First-principles data

Compound; Space group; Case; Functional; Remark; Result; experiment
bismuth telluroiodide; P3m1, trigonal; -; PBE+D3; -; highest phonon at Γ with LO-TO splitting 153 cm⁻¹; -
NdGaO3; Pnma; -; BLYP; -; "longitudinal speed of sound 5.86 km/s; transverse speed of sound 3.17 km/s; Debye temperature 451 K"; Debye temperature 514.2 K (77 K, from elastic constants, ultrasonic elastic constants)
calcium zinc oxysulfide; P63mc, hexagonal; on the r2SCAN structure; LC-ωPBE; -; theoretical least direct gap 9.03 eV; optical gap 4.5 eV (the peak of the host exciton's band, not its onset, at 10 K, by luminescence excitation spectroscopy, on a powder)
delta-cesium lead iodide; Pnma, orthorhombic; -; vdW-DF-cx; -; volume 43.8 Å³/atom; volume 44.51 Å³/atom (295 K, diffraction)
Li2MoO6Te; P21/c, monoclinic; -; r2SCAN+rVV10; -; volume 11.9 Å³/atom; volume 12.17 Å³/atom (293 K, diffraction)
lithium azide; C2/m, monoclinic; -; vdW-DF2; -; "lattice constant a 5.654 Å; lattice constant b 3.346 Å; lattice constant c 4.984 Å; cell angle β 106.68 degrees"; a = 5.627, b = 3.319, c = 4.979 Å (on the paper's own axes)
alpha-indium(I) chloride; -; on the r2SCAN+rVV10 structure; G0W0 from r2SCAN, plus r2SCAN's shift by spin-orbit coupling; -; theoretical band gap 3.21 eV; -
Tm-Au compound TmAu3; Pmmn, orthorhombic; -; HSE06; -; volume 19.3 Å³/atom; volume 18.83 Å³/atom (diffraction)
pyrite-type NiS2; Pa-3; -; r2SCAN; -; cohesive energy 3.95 eV per atom; -
pyrochlore La2Hf2O7; Fd-3m; -; LDA; without LO-TO splitting; highest zone-center phonon 764 cm-1; highest zone-centre phonon 755 cm⁻¹ (pyrochlore, powder, highest Raman-active mode, F2g, Raman spectroscopy)
CoS2; Pa-3; -; optB88-vdW; -; spin moment of Co 0.91 μB; ordered moment 0.882 μB (pyrite type, single crystal, for Co, 20 K, unpolarised neutron diffraction)
indium(I) iodide; Cmcm, orthorhombic; on the r2SCAN+rVV10 structure; QSGW; -; theoretical band gap 2.19 eV; -
sodium aluminum germanide (NaAlGe); P4/nmm, tetragonal; -; AM05; -; theoretical band gap 0.00 eV; -
GdAlO3 perovskite; Pnma; -; LDA; -; electronic permittivity 4.58; -
wurtzite MgTe; P63mc; -; HSE06; -; theoretical least direct gap 3.29 eV; band gap 3.49 eV (β, wurtzite, direct)
CdCs2Ge3S8; P212121, orthorhombic; -; LDA; -; volume 25.9 Å³/atom; volume 28.32 Å³/atom (293 K, diffraction)
Fe3P; I-4; -; PBEsol, Reuss's bound at 300 K, on the crystal relaxed again in that; -; bulk modulus 199 GPa; bulk modulus 159 GPa (tetragonal schreibersite, powder, 300 K, synchrotron X-ray diffraction in diamond anvil cell)
Mn5Si3-type Zr5Si3; P63/mcm, hexagonal; -; BLYP; -; formation energy -0.66 eV/atom; formation enthalpy -613 kJ/mol, or -0.794 eV/atom
lutetium; P63/mmc, hexagonal; -; HSE06+D3; -; spin moment of Lu 0.35 μB; -
Gd4GaSbS9; Aea2; -; revPBE; -; "lattice constant a 13.744 Å; lattice constant b 14.142 Å; lattice constant c 14.491 Å"; a = 13.573, b = 13.896, c = 14.098 Å (293 K, diffraction, on the paper's own axes)
BaPdI4O12; P1, triclinic; on the r2SCAN structure; evGW0; -; theoretical band gap 4.60 eV; band gap 1.97 eV (UV-vis diffuse reflectance)
TlSe-type thallium indium ditelluride; -; on the r2SCAN+rVV10 structure; G0W0 from r2SCAN; -; theoretical least direct gap 1.41 eV; -
B1 niobium carbide; -; -; vdW-DF3-opt2; -; magnetic moment 0.00 μB/atom; -
barium mercury sulfide (BaHgS2); Pmc21, orthorhombic; -; r2SCAN; -; "lattice constant a 4.265 Å; lattice constant b 14.508 Å; lattice constant c 7.418 Å"; a = 4.217, b = 14.409, c = 7.335 Å (296 K, diffraction, on the paper's own axes)